DFT results

Within PBE+D3, the (101) facet of defect stannite ZnIn<sub>2</sub>Se<sub>4</sub> (10.2 Å slab) is found to have an electron affinity of 4.65 eV. The (010) surface of MgPbS2 [Pmmn] (11.4 Å film) was studied in GGA-PBEsol, where its surface energy equals 0.17 J/m2. The (010) facet of monoclinic NaY<sub>2</sub>ScS<sub>4</sub> [C2/m] (9.7 Å slab) was studied in GGA-PBE, where its work function equals 2.59 eV. Within GGA-PBE, the (001) facet of orthorhombic Pt<sub>2</sub>Pd<sub>3</sub> [Immm] (7.0 Å slab) is found to have a work function of 4.78 eV. Within GGA-PBE, the (100) surface of TiNiGe2 [Pmn21] (7.8 Å film) is found to have a work function of 4.28 eV. Within GGA-PBEsol, monoclinic ordered Sn<sub>1.5</sub>Ge<sub>0.5</sub>SiN<sub>4</sub> [Pm] is found to have a calculated band gap of 1.19 eV. As measured, Lu2CdS4 (Fd-3m) has a band gap of 2.5 eV (powder, 300 K, optical). tetragonal Lu<sub>2</sub>CdS<sub>4</sub> [I4<sub>1</sub>/amd] was studied in HSE06@PBE, where its calculated widest gap near the Fermi level equals 2.133 eV and its calculated gap between filled and empty levels equals 2.133 eV. As measured, bulk SnS2 (P-3m1) has a smallest direct gap of 2.88 eV (optical measurement). Within HSE06@PBE, a two-dimensional structure of 2H-SnS<sub>2</sub> [P-3m1] (4L) is found to have a calculated smallest direct gap of 2.584 eV.